Calculated properties

1. La4O3S3 [P2/m]: PBEsol+D3(BJ) conduction-band effective mass 0.74 m₀
2. SnGe2O6 [C2, monoclinic], +1.2% biaxial strain in the (001) plane: DFT (PBE) (remark: doubtful) hole effective mass m_h* harmonically averaged over directions 4.617 m₀
3. Zn2Ta2O7 [Fd-3m, cubic]: revPBE (remark: doubtful: it includes the strain energy of another functional's geometry) formation energy -2.15 eV atom⁻¹
4. Cd4HgS2Te3 [Cm, monoclinic]: DFT (PBE) min. Hg–1NN distance 2.671 Å, first-shell Hg bond distance (max.) 2.863 Å
5. ordered Rb0.5Li0.5Te [P63/mmc, hexagonal], at 1.5 GPa: DFT (PBEsol) mean atomic volume 33.7 A^3/atom
6. RuIr5 [C2/m], -3.6% uniaxial strain along [001], other dimensions held: optB88-vdW near-Fermi-level density of states (DOS, window half-width ≈ 0.2 eV) 0.816 states/eV per atom
7. YAl2Si2 [P-3m1, trigonal], +1.2% uniaxial strain along [1-100]: DFT (PBE) mean atomic volume 20.2 A^3/atom; vs measured: unstrained YAl2Si2 (P-3m1): volume 20.06 Å³/atom (diffraction)
8. ordered Mg0.5Zn0.5O [Pmc21, orthorhombic], -1% uniaxial strain along [100]: DFT (PBEsol) mean atomic volume 11.8 A^3/atom